Simulation summary

DFT-PBEsol predicts that Be2LaYO5 in Cc has a mean Y–neighbor distance (6 nearest neighbors) of 2.332 Å.
DFT-PBE gives the (110) surface of B2 ScRu in Pm-3m (13.6 Å film) an average nearest-neighbor distance of 2.744 Å, a film thickness measured between the outermost atomic centers of 11.27 Å and a shortest interatomic distance of 2.721 Å.
DFT-r2SCAN gives AlSrSi in P-6m2 an a-axis length of 4.251 Å and a c-axis length of 4.778 Å.
SCAN predicts that Ti4TeS3 in P-6m2 (remark: doubtful: it includes the strain energy of another functional's geometry) has an enthalpy of formation of -1.33 eV per atom.
DFT-r2SCAN gives SnGe2Si9 in Cm a mean Ge–neighbor distance (4 nearest neighbors) of 2.431 Å.
DFT-HSE06 gives a freestanding sheet of GaInSSe in R3m (1 layer) a calculated direct gap Eg,dir of 2.886 eV.
DFT-r2SCAN gives Cr substituting for Ni in K2NiF4 in I4/mmm (1 in 4) (remark: doubtful: it includes the strain energy of another functional's geometry) a substitutional energy of -1.01 eV.
DFT-PBE predicts that a neutral Pb-site vacancy (V_Pb) in InPbLi2 in P4/mmm (32-atom cell, from the pure elements) (remark: doubtful) has a formation energy E_f of 0.69 eV.
DFT-PBEsol predicts that the (110) surface of zinc-blende indium bismuthide (4.8 Å film) has an electron affinity χ of 3.69 eV.
DFT (LDA) gives the (001) surface of α-PbO2-type SnO2 in Pbcn (5.2 Å film) a valence band maximum below the vacuum level of 7.75 eV. Experiment gives SnO2 (P42/mnm) an ionisation energy of 8.6 eV.
DFT-PBEsol predicts that PdIrMn2 in C2/m has an a-axis length of 8.588 Å, a b lattice parameter of 2.761 Å and a c-axis length of 4.613 Å.
PBE+D3 predicts that CuZnSi2O6 in Cm (remark: doubtful: it includes the strain energy of another functional's geometry) has a formation energy referenced to the Cm phases of ZnSiO3 and CuSiO3 of 11.64 meV atom⁻¹.
PBEsol+D3 predicts that a freestanding sheet of 2H-gallium(II) sulfide (3 layers) has a calculated direct gap Eg,dir of 1.964 eV. In experiments on bulk GaS (P63/mmc), the smallest direct gap is 2.79 eV (powder, diffuse reflectance).
DFT (LDA) predicts that Zn3MgAg2 in Cmcm has a volume of 14.8 Å³ per atom.
r²SCAN+D4+SOC gives the (101) surface of Cu6Sr2P5 in I4/mmm (4.1 Å film) an E_vac − EF of 3.54 eV.
DFT-PBEsol gives the (100) surface of Ni2GaSb in Pmn21 (3.7 Å film) an average nearest-neighbor distance of 2.394 Å, a film thickness measured between the outermost atomic centers of 2.994 Å and a shortest interatomic distance of 2.360 Å.